LaScNb6O12 [P-31m] / r²SCANh / ΔEf: -2.99 eV/atom
rhombohedral As1 Ga1 In1 Te1 [R3m, #160] / r²SCAN / ΔEf: -0.22 eV/atom
cubic Al1 Ga1 Ni2 [Fm-3m, #225] / r²SCAN / ΔEf: -0.52 eV/atom
Ca4SnTe5 [R-3m] / r²SCAN+rVV10 / ΔEf: -1.58 eV/atom
rock salt InSe / r²SCAN / ΔEf: -0.55 eV/atom [measured: InSe (R3m): formation enthalpy = -118 kJ/mol (at 298 K)]
tetragonal Ga2 Nb5 Ta1 [P-4m2, #115] / r²SCAN / ΔEf: -0.22 eV/atom
monoclinic B3 O6 Tb1 [C2, #5] / r²SCAN / ΔEf: -2.93 eV/atom
orthorhombic Ga9 La2 Rh3 [Cmcm, #63] / r²SCAN / ΔEf: -0.75 eV/atom
Pb8S11 [C2] / optB86b-vdW / ΔEf: -0.48 eV/atom
cubic Au4 Ca1 Mg1 [F-43m, #216] / r²SCAN / ΔEf: -0.49 eV/atom
rhombohedral Se2 Ta1 [R-3m, #166] / optB86b-vdW / ΔEf: -0.79 eV/atom
tetragonal O2 Ti1 [P4_2/nmc, #137] / r²SCAN / ΔEf: -3.21 eV/atom [measured: O2 Ti1 (phase not stated): formation enthalpy = -944 kJ/mol (298 K)]